Computed values

r2SCAN+rVV10 predicts that Zr3S2Se4 in P-3m1 has a lattice parameter along the a axis of 3.752 Å, a cell parameter along the c axis of 18.23 Å, a D_calc of 4.884 g/cm^3 and a ⟨dNN⟩ of 2.650 Å.
DFT (r2SCAN) gives D019 Fe3Sn in P63/mmc, No. 194 (under uniaxial strain of -0.5% in the [1-100] direction) a lattice parameter along the a axis of 5.464 Å, a cell parameter along the c axis of 4.356 Å, a D_calc of 8.412 g/cm^3, a ⟨dNN⟩ of 2.540 Å, a minimum distance from Sn to its nearest neighbors of 2.736 Å and a distance from tin to the furthest atom in its first coordination sphere of 2.782 Å. In experiments on unstrained Fe3Sn (P63/mmc), a = 5.463, c = 4.355 Å (powder X-ray diffraction).
DFT (r2SCAN) gives In2GaAsSb2 in P-4m2, No. 115 a lattice parameter along the a axis of 4.428 Å, a cell parameter along the c axis of 18.86 Å, a D_calc of 5.551 g/cm^3 and a ⟨dNN⟩ of 2.682 Å.
DFT (r2SCAN) gives TiPdGe in P-62m, No. 189 ((0001)-plane biaxial strain: +3.6%) a lattice parameter along the a axis of 6.830 Å, a cell parameter along the c axis of 3.531 Å, a D_calc of 7.923 g/cm^3, a ⟨dNN⟩ of 2.596 Å, a minimum distance from Ge to its nearest neighbors of 2.529 Å and a distance from germanium to the furthest atom in its first coordination sphere of 2.765 Å. When unstrained TiPdGe (P-62m) is measured, a = 6.603, c = 3.7 Å (X-ray diffraction).
DFT (r2SCAN) gives BaIn2P2 in R-3m a lattice parameter along the a axis of 4.201 Å, a cell parameter along the c axis of 27.60 Å, a D_calc of 5.066 g/cm^3 and a ⟨dNN⟩ of 2.771 Å.
DFT (r2SCAN) predicts that W2TiSi2C5 in R3m has a lattice parameter along the a axis of 3.149 Å, a cell parameter along the c axis of 41.50 Å, a D_calc of 7.432 g/cm^3, a ⟨dNN⟩ of 1.945 Å, a minimum distance from Ti to its nearest neighbors of 1.980 Å and a distance from titanium to the furthest atom in its first coordination sphere of 2.127 Å.
hybrid DFT (HSE06) gives Cs2InP in Amm2, No. 38 a lattice parameter along the a axis of 4.212 Å, a cell parameter along the b axis of 5.759 Å, a cell parameter along the c axis of 13.99 Å, a D_calc of 4.027 g/cm^3 and a ⟨dNN⟩ of 3.181 Å.
DFT (r2SCAN) predicts that Cu2SiO4 in I-42d, No. 122 has a lattice parameter along the a axis of 7.038 Å, a D_calc of 4.624 g/cm^3, a ⟨dNN⟩ of 1.717 Å, a minimum distance from Si to its nearest neighbors of 1.632 Å and a distance from silicon to the furthest atom in its first coordination sphere of 1.632 Å.
DFT (r2SCAN) gives Fe8Ga in I4/mmm a lattice parameter along the a axis of 8.507 Å, a cell parameter along the c axis of 2.979 Å, a D_calc of 7.958 g/cm^3 and a ⟨dNN⟩ of 2.476 Å.
DFT (r2SCAN) gives Ga5AlP4Sb2 in Pmm2, No. 25 a lattice parameter along the a axis of 4.014 Å, a cell parameter along the b axis of 12.06 Å, a cell parameter along the c axis of 5.676 Å, a D_calc of 4.489 g/cm^3 and a ⟨dNN⟩ of 2.419 Å.
DFT (r2SCAN) gives hexagonal ZrO in P-62m (+1.6% uniaxial strain along [1-100]) a lattice parameter along the a axis of 5.344 Å, a cell parameter along the c axis of 3.179 Å, a D_calc of 6.861 g/cm^3, a ⟨dNN⟩ of 2.187 Å, a minimum distance from O to its nearest neighbors of 2.144 Å and a distance from oxygen to the furthest atom in its first coordination sphere of 2.274 Å.
DFT-PBEsol gives Ag3BiS2Te2 in C2 a lattice parameter along the a axis of 13.41 Å, a cell parameter along the b axis of 6.046 Å, a cell parameter along the c axis of 6.166 Å, a D_calc of 6.316 g/cm^3, a ⟨dNN⟩ of 2.544 Å and a ∠(a, c) of the conventional cell of 116.4 degrees.